First-principles data

Crystal & Space group & Case & experimental value & Method & Remark & Result \\
\hline
NaBa2Fe2N3 & C2/c & - & - & PET-OMat-S (machine-learned potential) & - & atomic volume 18.3 Å³/atom \\
C5OsSe5 & C2/c & - & - & SCAN+rVV10 & - & electron band mass 1.93 m_e \\
Sr2MgTe3 & P-3m1 & - & - & LDA & - & atomic volume 31.4 Å³/atom \\
Co2Pd2GeSi & P4mm & - & - & LDA & doubtful & ΔH_f -0.19 eV/atom \\
Fe3Ge & Pm-3m & spins parallel & Fe3Ge (cubic L1_2 (ε1), Pm-3m): a = 3.66 Å & PBEsol & - & length of lattice vector a 3.584 Å; D_calc 8.662 g/cm^3; ⟨d_NN⟩ 2.534 Å \\
Ti2Sn & P63/mmc & -2.4% (10-10) biaxial strain & unstrained Ti2Sn (P63/mmc): volume = 17.81 Å³/atom (diffraction) & PBEsol & - & atomic volume 17.2 Å³/atom \\
RuRhCo2Al4 & I4/mmm & - & - & HSE06 & - & density of states within about 0.2 eV of the Fermi energy 0.158 states/eV per atom; arithmetic mean of the Voigt and Reuss shear moduli 142.2 GPa; Hill-averaged Young's modulus 348.3 GPa; elastic tensor component C11 397.2 GPa; elastic tensor component C12 114.8 GPa; elastic tensor component C13 117.6 GPa \\
C8H18N2Te4 & C2/m & +1.5% biaxial strain in the (100) plane, other dimensions held & - & HSE06+D3(BJ) & - & calculated smallest direct gap 1.789 eV; m_h* (harmonic average over directions) 1.022 m_e \\